Computed values

When NaInW2O8 (sodium indium tungstate) (P-3m1) is calculated with PBEsol, the atomic volume is 16.0 Å³ per atom. Experimentally, NaInW2O8 (P2/c) has a volume of 12.27 Å³/atom (diffraction).